Within r²SCAN, a phosphorus-on-iron substitution in FeLa2LiO6 in R-3 (1 out of 4) (remark: not the ground state) is found to have a total magnetic moment per cell of 9 Bohr magnetons and a largest atomic spin magnetic moment of 2.454 Bohr magnetons.
A neutral silver interstitial in Ag4Cu3 in R3m (28 atoms per supercell) was studied in GGA-PBEsol, where its density of states N(E) averaged over approximately E_F ± 0.4 eV equals 0.279 states/eV per atom.
AuSO4 in I-4 was studied in r²SCAN, where its mean atomic volume equals 13.3 Å^3/atom. Experiment gives AuSO4 (Pbca) a volume of 14.71 Å³/atom (diffraction).
Within r2SCAN+SOC, ordered Ba0.5Sr0.5 in P-3m1 is found to have a mean atomic volume of 61.3 Å^3/atom.
Within r²SCAN, the (11-20) surface of AuBiIn in P3m1 (thickness t = 9.4 Å) is found to have a surface energy γ of 0.52 J/m^2.
Within optB88-vdW, an antimony-on-tin substitution in LaPtSn in P31m (1 out of 9) (remark: doubtful: it includes the strain energy of another functional's geometry) is found to have a substitutional energy of 0.19 eV.
Within BEEF-vdW, the (010) surface of TiZn6Zr5 in Cmmm (thickness t = 6.9 Å) is found to have a workfunction of 4.16 eV.
Pd3Ge in I4/mcm was studied in r²SCAN, where its density of states N(E) averaged over approximately E_F ± 0.4 eV equals 0.296 states/eV per atom.
Within HSE, LaPd in P2_1/m is found to have a mean atomic volume of 25.8 Å^3/atom.
A neutral Sb interstitial in Zr10CrSb4As in C2 (32-atom cell) was studied in GGA-PBEsol, where its density of states N(E) averaged over approximately E_F ± 0.4 eV equals 0.746 states/eV per atom.
Within r²SCAN, a tin-on-gallium substitution (4-fold site) in Ba6Ga5N in R-3c (1 out of 10) (remark: doubtful: the average over energy may be far from the value at the Fermi level itself, and can even change the other way) is found to have a density of states N(E) averaged over approximately E_F ± 0.4 eV of 0.447 states/eV per atom.
Cr substituting for Pt in Li2PtH6 in Fm-3m (1 in 8) was studied in HSE, where its calculated maximum bandgap in the neighbourhood of the Fermi energy equals 3.449 eV, its calculated ε(lowest unoccupied) − ε(highest occupied) equals 0.000 eV, its total magnetic moment per cell equals 4 Bohr magnetons and its largest atomic spin magnetic moment equals 2.900 Bohr magnetons.
A tantalum-on-gold substitution in L12-ordered Au3Cu (1 out of 24) was studied in GGA-PBEsol, where its substitutional energy equals 0.40 eV.
A gallium-on-zinc substitution in HgMg2Te4Zn in P-4m2 (1 out of 4) was studied in HSE (remark: doubtful: it includes the strain energy of another functional's geometry), where its substitutional energy equals 1.18 eV.
Ti2Mo2Se7Te in Pm was studied in rev-vdW-DF2, where its density of states N(E) averaged over approximately E_F ± 0.4 eV equals 0.613 states/eV per atom.
The (101) surface of Hf4InSn in P4/mcc (thickness t = 8.6 Å) was studied in r²SCAN, where its surface energy γ equals 1.57 J/m^2.
Within HSE12, the (010) surface of Ca2CrNbO6 in P2_1/c (thickness t = 11.0 Å) (remark: not the ground state) is found to have a calculated E_gap of 3.81 eV.
I substituting for S in Zr2PS2 in R-3m (1 in 14) was studied in HSE06+D3(BJ), where its substitutional energy equals 0.41 eV.
CoNi2Te2 in Ibam was studied in r2SCAN+rVV10, where its density of states N(E) averaged over approximately E_F ± 0.2 eV equals 0.498 states/eV per atom.
Within r²SCAN, a neutral platinum monovacancy in Mo2PtRh in Pmm2 (32-atom cell, chemical potentials of the pure elements) is found to have a formation energy E_f of 3.72 eV.
Within GGA-PBEsol, a neutral La vacancy (site 2 of 2) in NaLa2TaO6 in R3 (30-atom cell) is found to have a calculated maximum bandgap in the neighbourhood of the Fermi energy of 3.888 eV and a calculated ε(lowest unoccupied) − ε(highest occupied) of 0.000 eV.
Within r2SCAN+rVV10, a nitrogen-on-oxygen substitution in sodium trithiophosphate in Cmc2_1 (1 out of 4) is found to have a calculated ε(lowest unoccupied) − ε(highest occupied) of 0.994 eV.
Within PET-OMat-S (machine-learned potential), Cd2Ge2PBi3 in C2 is found to have a mean atomic volume of 32.5 Å^3/atom.
Within HSE, AuI2Rb3 in I4/mmm is found to have a calculated maximum bandgap in the neighbourhood of the Fermi energy of 3.644 eV and a calculated ε(lowest unoccupied) − ε(highest occupied) of 3.644 eV.